perovskite CaFeO3(100) slab (space group Pnma), thickness t = 10.5 Å by r²SCAN+rVV10 -> vacuum work function 5.84 eV
zinc blende BeSe (space group F-43m) by SCAN -> calculated band-gap energy 3.10 eV; vs expt.: band gap = 4.2 eV
Hf-In-Al compound Hf9In2Al (space group P4/mmm), H_i× center, periodic cell with 24 atoms by optB88-vdW -> N(E) within ~0.4 eV of EF 0.794 states/eV per atom
smirnite (Bi2TeO5) by HSE06+D3(BJ) -> calculated largest energy gap near the Fermi level 3.155 eV, calculated E_gap (HOMO-LUMO) 3.155 eV; vs expt.: band gap = 3.21 eV
pseudobrookite-type MgTi2O5, Ga_Mg center, 1 out of 6 by DFT-LDA -> calculated largest energy gap near the Fermi level 2.848 eV, calculated E_gap (HOMO-LUMO) 0.000 eV; vs expt.: undoped MgTi2O5 (Cmcm): band gap = 3.6 eV (298 K)
In3Au2Sb5 (space group C2/m) by WC -> N(E) within ~0.4 eV of EF 0.532 states/eV per atom
sodium platinum sulfide Na2PtS2 (space group Immm) by rev-vdW-DF2 (remark: doubtful) -> electron band mass 0.40 mₑ
GeSi4C2 (space group Cm), neutral Si vacancy (site 4 of 8), 42-atom cell by DFT-LDA -> N(E) within ~0.4 eV of EF 0.171 states/eV per atom
Sc2SbSe(001) slab (space group Pnma), thickness t = 6.7 Å by HSE -> vacuum work function 2.23 eV
lanthanum osmium germanide LaOsGe3 (space group I4mm) by r²SCAN -> atomic volume 20.2 Å³ per atom
delta-WN (space group P-6m2), Zn_W center, 1 out of 18 by SevenNet-0 (machine-learned potential) -> substitution energy E_sub 0.78 eV
barium silver antimonide BaAg3Sb2 (space group C2/m), (110) slab, thickness t = 13.2 Å by HISS -> vacuum work function 3.58 eV